r2SCAN+D3(BJ) gives LiO2Br (space group P42/ncm) (+1.2% biaxial strain in the (001) plane) a computed bandgap of 2.03 eV.
TASK predicts that NaLi3O4 (space group P-1) (ordering with P-1 symmetry, 56% of pairs unlike) has a hole effective mass (harmonic mean over directions) of 2.564 m_0.
DFT (PBEsol) predicts that L12 VPt3 (P = 1.5 GPa) has a lattice parameter along the a axis of 3.861 angstrom, a crystal density of 18.35 g/cm³, an average nearest-neighbor distance of 2.730 angstrom, a shortest bond length from V to its first coordination sphere of 2.730 angstrom, a d_max from V to its first coordination shell of 2.730 angstrom and a relative volume variation of -0.537 %. In the lab, VPt3 (Pm-3m) at ambient pressure shows a = 3.879 Å (diffraction).
r2SCAN+rVV10 predicts that FeNiAl2 (space group P4/mmm) has an atomic volume of 11.5 Å3/atom.
DFT (PBEsol) gives β-cobalt tetraborate (FM state) a highest spin magnetic moment among all atomic sites of 2.483 μ_B.
PBEsol+DMFT predicts that PdGe4 (space group Ccce) has a maximum long-time d-shell magnetic moment in the paramagnetic phase of 0.000 μ_B, a maximum equal-time d-shell moment of 0.815 μ_B and a quasiparticle mass enhancement 1/Z of 1.005.
rVV10+U+SOC gives Na3Ba3Sb2Bi (space group P-62m) an electron effective mass of 0.14 m_0.
r2SCAN meta-GGA predicts that Nb3Mn5Co3Zn (space group P3m1) (uniaxial strain ε = +1.5% along [0001]) (remark: doubtful) has a total magnetic moment per atom of 0.19 Bohr magnetons per atom.